compound & space group & system & functional & remark & highest Γ-point phonon frequency [cm-1] & measured \\
\hline
orthorhombic GeSi$_2$S$_6$ & C222 & - & MACE-MPA-0 (machine-learned potential) & without LO-TO splitting & 476 & - \\
WSSe & Pm & -2.4% biaxial strain in the (001) plane & PBE+D3(BJ) & without LO-TO splitting & 429 & WSSe (P3m1): highest zone-centre phonon = 422 cm⁻¹ (film, 1 layer, 10 K, Raman) \\
hexagonal InScO$_2$ & P6$_3$/mmc & - & PBEsol & without LO-TO splitting & 594 & - \\
rhombohedral Mg$_2$AsI & R3m & (0001) biaxial strain, ε = +3% & PBEsol & without LO-TO splitting & 337 & - \\
trigonal HgZn$_2$SeTe$_2$ & P3m1 & (10$\bar{1}$0) biaxial strain, ε = +3% & Stillinger-Weber (force field) & without LO-TO splitting & 285 & - \\
La2AgZn & P4/mmm & - & PET-OMat-S (machine-learned potential) & without LO-TO splitting & 112 & - \\
Hf3Zr & Pmm2 & - & PET-OMat-S (machine-learned potential) & without LO-TO splitting & 142 & - \\
RuCu2Al & Fm-3m & - & PBEsol & without LO-TO splitting & 277 & - \\
trigonal ordered In$_{0.5}$Ga$_{0.5}$Sb & P3m1 & +1% uniaxial deformation along [11$\bar{2}$0] & PBEsol & without LO-TO splitting & 205 & - \\
rhombohedral LiAgCl$_2$ & R$\bar{3}$m & - & PBEsol & without LO-TO splitting & 271 & - \\
orthorhombic Ca$_2$ZnBi$_2$ & Ibam & - & PET-MAD-S 1.6 (machine-learned potential) & without LO-TO splitting & 194 & - \\
cubic LiIrSc$_2$ & Fm$\bar{3}$m & - & PBEsol & without LO-TO splitting & 401 & - \\
hexagonal Pt$_2$Zn$_3$ & P6$_3$/mmc & - & PBEsol & without LO-TO splitting & 199 & - \\
hexagonal CuIn$_2$GeO$_6$ & P$\bar{6}$m2 & - & MACE-MPA-0 (machine-learned potential) & without LO-TO splitting & 688 & - \\
MgGaAlSe4 & I-4 & - & r²SCAN+D4 & without LO-TO splitting & 370 & - \\
wurtzite BP & - & +1% biaxial (0001) strain at constant perpendicular cell length & r2SCAN & without LO-TO splitting & 799 & unstrained BP (zinc blende, F-43m): highest zone-centre phonon = 794 cm⁻¹ (300 K, Raman scattering) \\